First-principles data

We ran r²SCAN on CuAgHgSnTe4 (C2) and found that its mean atomic volume is 32.1 Å^3/atom.
When HgC4N2H4Br2 (No. 12) is calculated with PBEsol, the mean atomic volume is 14.5 Å^3/atom. As measured, it has a volume of 14.24 Å³/atom (100 K, diffraction).